crystal	space group	case	method	remark	result	experiment
GeSb4STe6	P-3m1	-	rVV10	-	computed E_LUMO − E_HOMO 0.111 eV	-
RbGaF3	P-1	-	HSE06	doubtful: it includes the strain energy of another functional's geometry	heat of formation -2.7 eV atom⁻¹	-
Ti3W5	C2/m	neutral W vacancy (next to 2 Ti and 6 W), 24-atom cell, W-rich	r2SCAN	-	defect formation energy 3.7 eV	-
Y8Ru	P-62m	-	r2SCAN	-	a-axis lattice constant 9.081 Å; lattice parameter c 3.785 Å	-
Ti6PdBi	Pm-3	Sb on the Bi site, 1 in 4	r2SCAN+SOC	-	substitutional energy -1.3 eV	-
MgCdSn8Te10	P4/m	-	r2SCAN	doubtful	density of states within about 0.4 eV of the Fermi energy 0.102 states/eV per atom	-
Cd2SnSiP4(100) surface	I-4	5.8 Å film	PBEsol	-	ionisation energy 4.9 eV	-
Zr2FePtSbAs	Cc	-	r2SCAN	-	atomic volume 19 Å^3/atom	-
NiAl6	P-1	-	PBEsol	-	atomic volume 15 Å^3/atom	-
Ru2Al3(101) surface	I4/mmm	12.0 Å film	BLYP	-	work function 3.4 eV	-
Sn4S4Se3Te	Cm	-	MS0	-	computed largest energy gap near the Fermi level 0.373 eV; computed E_LUMO − E_HOMO 0.373 eV	-
Ta2Ir6B	Fm-3m	Hf substituting for Ta, 1 in 8	r2SCAN	-	a-axis lattice constant 8.002 Å; average distance from the impurity site to the 12 nearest atoms 2.863 Å; ΔV/V (per-atom volumes) 0.278 %	-
EuZnAl3	F222	-	HSE06	-	atomic volume 21 Å^3/atom	-
Rb2ZnTe2	Ibam	As on the Te site, 1 in 12	PBEsol	-	substitutional energy 1.9 eV	-
Fe2CoNi	Cm	-	PBEsol	-	density of states within about 0.4 eV of the Fermi energy 1.368 states/eV per atom; electron spin polarization in an energy window around EF -26.27 %; highest spin moment of any atom 2.432 μB	-
CaAg2S2	P-3m1	-	WC	doubtful: it includes the strain energy of another functional's geometry	heat of formation -0.9 eV atom⁻¹	-
Cr2Se2ClI	Pmm2	S on the I site, 1 in 4	rSCAN	doubtful: it includes the strain energy of another functional's geometry	substitutional energy 0.8 eV	-
rhombohedral Bi2Te3	R-3m	Na on the Bi site, 1 in 14	DD-r2SCANH	-	computed largest energy gap near the Fermi level 0.892 eV	undoped Bi2Te3 (R-3m): optical gap = 0.2 eV (infrared transmission and reflection)
Ti2VGe6	C222	neutral Ge vacancy (next to 5 Ge, 4 Ti and 1 V), 36-atom cell, from the pure elements	MACE-MPA-0 (machine-learned potential)	-	defect formation energy 1.2 eV	-
Hf5TiN6	R32	Pb on the Hf site (site 1 of 2), 1 in 20	r2SCAN+rVV10	-	substitutional energy 7.3 eV	-
TiTaW6	P4/mmm	Pb on the Ta site, 1 in 4	OFR2	-	density of states within about 0.4 eV of the Fermi energy 0.619 states/eV per atom	-
Al4Sb3P	Imma	-	HSE06	-	heat of formation -0.3 eV atom⁻¹	-
LaCuO3	R-3c	-	r2SCAN+SOC	-	density of states within about 0.4 eV of the Fermi energy 0.238 states/eV per atom	-
FeIr5	Cm	-	r2SCAN	-	net spin moment 0.6 μB per atom	-